{"formula": "SrMgGa4", "sg": "P6/mmm", "xc": "DFT (r2SCAN)", "V/N [Å^3/atom]": 21.3}
{"formula": "wurtzite-stannite copper zinc silicon sulfide", "case": "uniaxial [001] strain of +2.25%", "xc": "AM05", "V/N [Å^3/atom]": 17.9, "measured": "unstrained Cu2ZnSiS4 (Pmn21): volume 18.26 Å³/atom (296 K, diffraction)"}
{"formula": "TaGa₂Al₃", "sg": "#115", "xc": "TM", "V/N [Å^3/atom]": 16.4}
{"formula": "CdBe₂Zn₂Se₅", "sg": "#160", "xc": "hybrid DFT (HSE06)", "V/N [Å^3/atom]": 21.7}
{"formula": "Nb2WMo", "sg": "P4mm", "xc": "DFT (r2SCAN)", "V/N [Å^3/atom]": 16.7}
{"formula": "ordered Cd₀.₅Hg₀.₅S", "sg": "#156", "case": "periodic 4/4 multilayer", "xc": "DFT-PBEsol", "V/N [Å^3/atom]": 25.0}
{"formula": "Y₃Lu₃Al₂O₂", "sg": "#69", "xc": "OFR2", "V/N [Å^3/atom]": 19.8}
{"formula": "CsCl-type LaAg", "sg": "#221", "xc": "SCAN", "V/N [Å^3/atom]": 27.3, "measured": "volume 26.58 Å³/atom (diffraction)"}
{"formula": "In₄Ga₃P₃As₄", "sg": "#160", "xc": "PET-OMat-S (machine-learned potential)", "V/N [Å^3/atom]": 25.8}
{"formula": "delta-Pd₂Al₃", "xc": "DFT (r2SCAN)", "V/N [Å^3/atom]": 15.9}
{"formula": "half-Heusler HfRhAs", "xc": "SOGGA11", "V/N [Å^3/atom]": 18.7}
{"formula": "rock-salt strontium sulfide", "case": "uniaxial [111] strain of +0.8%", "xc": "mBEEF", "V/N [Å^3/atom]": 28.2, "measured": "unstrained SrS (Fm-3m): volume 27.26 Å³/atom (diffraction)"}
{"formula": "PNO", "sg": "Cc", "xc": "hybrid DFT (HSE06)", "V/N [Å^3/atom]": 12.8}
{"formula": "Cu₂CoSiS₄", "sg": "#7", "xc": "r²SCAN+rVV10", "remark": "not the ground state", "V/N [Å^3/atom]": 17.4, "measured": "Cu2CoSiS4 (I-42m): volume 17.87 Å³/atom (diffraction)"}
{"formula": "ordered Mg₀.₅Hg₀.₅Se", "sg": "#31", "xc": "LDA+SOC", "V/N [Å^3/atom]": 26.4}
{"formula": "LiAgGa₂Te₄", "sg": "#82", "case": "uniaxial [110] strain of +1.2%", "xc": "PET-OMat-S (machine-learned potential)", "V/N [Å^3/atom]": 31.3}
{"formula": "CdNiC₂O₆", "sg": "#148", "case": "biaxially strained by -1% in the (0001) plane", "xc": "DFT-PBEsol", "V/N [Å^3/atom]": 9.9}
{"formula": "Ti₃Pt₂PdCu₂Al", "sg": "#38", "xc": "DFT (r2SCAN)", "V/N [Å^3/atom]": 14.6}
{"formula": "In₃Bi₂", "sg": "#164", "xc": "hybrid DFT (HSE06)", "V/N [Å^3/atom]": 32.7}
{"formula": "Zr2Sn3S10", "sg": "P-3m1", "xc": "rVV10", "V/N [Å^3/atom]": 23.4}
{"formula": "Ga2AlPSb2", "sg": "Imm2", "xc": "WC", "V/N [Å^3/atom]": 25.9}
{"formula": "AuCuIn₂O₄", "sg": "#187", "xc": "LDA+U", "V/N [Å^3/atom]": 13.7}
{"formula": "CaAl2P2", "sg": "R-3m", "xc": "WC", "V/N [Å^3/atom]": 21.2}
{"formula": "Pb₄CdSTe₄", "sg": "#166", "case": "uniaxial [1-100] strain of +3%", "xc": "hybrid DFT (HSE06)", "V/N [Å^3/atom]": 31.8}